Simulation summary

formula, space group, expt., theory, computed band gap E_g [eV]
B2 PdCu, "Pm-3m, cubic", "band gap 0 eV (metallic, no gap)", mBEEF, 0.00